stannite Cu2CdSnSe4, +4.5% uniaxial deformation along [001]; HSEsol; atomic volume: 24 Å³ per atom [lab value: unstrained Cu2CdSnSe4 (I-42m): volume = 24.26 Å³/atom (diffraction)]